Computed values

Task: estimate the SevenNet-0+D3(BJ) (machine-learned potential) result for ScGaAlInO6 (R3) (ε = +1.5% along [0001], all other strain components zero) (remark: without LO-TO splitting).
Answer: maximum zone-center phonon frequency (no LO-TO splitting) 646 cm^-1

Task: estimate the PET-MAD-S 1.6 (machine-learned potential) result for rock-salt PbTe (ε = +1.5% along [001], all other strain components zero) (remark: without LO-TO splitting).
Answer: maximum zone-center phonon frequency (no LO-TO splitting) 34 cm^-1
As measured, unstrained PbTe (rock salt, Fm-3m) has a highest zone-centre phonon of 18 cm⁻¹ (5 K, optical spectroscopy).

Q: What does DFT (LDA) give for WMoS2Te2 (P-6m2) (remark: without LO-TO splitting)?
A: The maximum zone-center phonon frequency (no LO-TO splitting) is 408 cm^-1.

Q: What does DFT-PBEsol give for 6H-Ba4Ta2O9 (P6_3/m) (under biaxial strain of +2.4% in the (0001) plane) (remark: without LO-TO splitting)?
A: The maximum zone-center phonon frequency (no LO-TO splitting) is 771 cm^-1.

Q: What does EAM (force field) give for ZrTa2 (I4/mmm) (remark: without LO-TO splitting)?
A: The maximum zone-center phonon frequency (no LO-TO splitting) is 179 cm^-1.

Q: What does PET-MAD-S 1.6 (machine-learned potential) give for B2 YZn (under biaxial strain of -1% in the (111) plane) (remark: without LO-TO splitting)?
A: The maximum zone-center phonon frequency (no LO-TO splitting) is 150 cm^-1.

Q: What does WC give for ordered In0.5Ga0.5Sb (P3m1) (+2% (0001) biaxial strain, out-of-plane dimension fixed) (remark: without LO-TO splitting)?
A: The maximum zone-center phonon frequency (no LO-TO splitting) is 197 cm^-1.

Task: estimate the MACE-MPA-0 (machine-learned potential) result for NbSi3C4 (P-4m2) (remark: without LO-TO splitting).
Answer: maximum zone-center phonon frequency (no LO-TO splitting) 733 cm^-1

Task: estimate the PET-OMat-S (machine-learned potential) result for TiRuNiPt (P4mm) (remark: without LO-TO splitting).
Answer: maximum zone-center phonon frequency (no LO-TO splitting) 244 cm^-1

Q: What does DFT-r2SCAN give for marcasite-type RuP2 (Pnnm) (+2% uniaxial strain along [100]) (remark: without LO-TO splitting)?
A: The maximum zone-center phonon frequency (no LO-TO splitting) is 499 cm^-1.

Task: estimate the optB88-vdW result for Sn2AsF (Pmn2_1) (remark: doubtful; without LO-TO splitting).
Answer: maximum zone-center phonon frequency (no LO-TO splitting) 225 cm^-1

Task: estimate the PET-OMAD-S (machine-learned potential) result for HfW3C2 (P6_3/mmc) (remark: without LO-TO splitting).
Answer: maximum zone-center phonon frequency (no LO-TO splitting) 674 cm^-1

Q: What does DFT (LDA) give for AgAl (Fd-3m) (remark: without LO-TO splitting)?
A: The maximum zone-center phonon frequency (no LO-TO splitting) is 240 cm^-1.

Q: What does PET-OMat-S (machine-learned potential) give for CeAg2Ga2 (I4/mmm) (remark: without LO-TO splitting)?
A: The maximum zone-center phonon frequency (no LO-TO splitting) is 219 cm^-1.

Task: estimate the DFT-PBEsol result for Mg2CdZn3O6 (R3) (-1.2% uniaxial strain along [0001]) (remark: without LO-TO splitting).
Answer: maximum zone-center phonon frequency (no LO-TO splitting) 584 cm^-1

Task: estimate the EAM (force field) result for TiNiAl2 (Pmc2_1) (remark: without LO-TO splitting).
Answer: maximum zone-center phonon frequency (no LO-TO splitting) 318 cm^-1